First-principles data

When ordered W0.25Mo0.75N [#164] is calculated with PET-MAD-S 1.6 (machine-learned potential), the compression modulus is 303 GPa.
When CuMnO2 [P4/mmm] is calculated with CHGNet 0.3.0 (machine-learned potential), the compression modulus is 135 GPa. Experiment gives CuMnO2 (monoclinic distorted delafossite, C2/m) a bulk modulus of 116 GPa (powder, synchrotron XRD in diamond anvil cell).
When Sc2InAl2N5 [R3m] (R3m order with 12% unlike pairs) is calculated with PET-OMat-S (machine-learned potential), the compression modulus is 201 GPa.
When SiGe7 [P-43m] is calculated with GFN1-xTB (tight binding), the compression modulus is 70 GPa.
We ran DFT (PBEsol) on Cs2CdPbCl6 [Fm-3m] and found that its compression modulus is 30 GPa.
We ran PBEsol+D3(BJ)-ATM on Hf2LaKO6 [#123] and found that its compression modulus is 181 GPa.
We ran PET-OMAD-S (machine-learned potential) on In2CS [#156] and found that its compression modulus is 69 GPa.
When YGa3N4 [#215] (in the unit cell of Ga3InN4) is calculated with DFT (PBEsol), the compression modulus is 189 GPa.
We ran PET-OMat-S (machine-learned potential) on Ag3ScC [#221] and found that its compression modulus is 98 GPa.
We ran Tersoff (force field) on ordered Si0.5Ge0.5 [#6] and found that its compression modulus is 86 GPa.
When InGaAlSb3 [P3m1] is calculated with DFT (PBE), the compression modulus is 43 GPa.
When Ru2LaNaO6 [#123] is calculated with MACE-MPA-0 (machine-learned potential), the compression modulus is 172 GPa.
When Cu4Sc3GaO8 [P-3m1] is calculated with MACE-MPA-0 (machine-learned potential), the compression modulus is 137 GPa.
When NbWMoSi6 [Fmm2] is calculated with PET-MAD-S 1.6 (machine-learned potential), the compression modulus is 180 GPa.
We ran PET-MAD-S 1.6 (machine-learned potential) on fcc zirconium and found that its compression modulus is 73 GPa. In the lab, Zr (hcp, P63/mmc) shows a bulk modulus of 89.8 GPa (polycrystal, 298 K).
When rhodium aluminide (RhAl) [#221] (in the unit cell of NiAl) is calculated with DFT-LDA, the compression modulus is 375 GPa.